Simulation summary

Compound & Symmetry & System & experiment & Functional & Result \\
\hline
Mn$_{2}$Ge$_{2}$Se$_{3}$Te & Pm, No. 6 & - & - & LDA & density of states within about 0.2 eV of the Fermi level 0.346 states/eV per atom; spin polarisation near the Fermi level -10.59 %; largest spin moment on one atom 4.106 μB \\
MgZnO2 & Cm & - & MgZnO2 (alloy, P63mc): band gap = 4.5 eV (film) & TPSS & calculated smallest direct gap 1.882 eV \\
Janus SnSSe & - & P = 1 GPa & - & HSE06 & calculated smallest direct gap 1.802 eV \\
ordered In$_{0.5}$Ga$_{0.5}$As & P3m1, No. 156 & -2% equibiaxial strain in (10$\bar{1}$0) & - & PBE & lattice constant c 6.807 Å; density 5.343 g/cm³; mean distance to the nearest neighbour 2.514 Å; shortest distance from In to its first shell of neighbours 2.604 Å; longest distance from In to its first shell of neighbours 2.642 Å; strain normal to the (10-10) plane 1.405 % \\
Hg$_{2}$ZnTe$_{3}$ & C2, No. 5 & -2% equibiaxial strain in (100) & - & PBE & mean in-plane stress, positive in tension -0.653 GPa \\
MgGeO$_{3}$ & C2/c, No. 15 & - & MgGeO3 (phase not stated): formation enthalpy = -1208.3 kJ/mol, or -2.5046 eV/atom (298 K) & PBE & energy of formation -2.14 eV/atom \\
SnSi4Ge5 & I-4 & +1.6% uniaxial strain along [001] & - & GFN1-xTB (tight binding) & volume 24.0 Å³/atom \\
litharge (PbO) & - & - & density = 9.2 g/cm³ (litharge), a = 3.963, c = 5.009 Å (182 K, diffraction) & rev-vdW-DF2 & density 9.044 g/cm³; mean distance to the nearest neighbour 2.341 Å; lattice constant a 4.033 Å; lattice constant c 5.040 Å; shortest distance from Pb to another atom 2.341 Å \\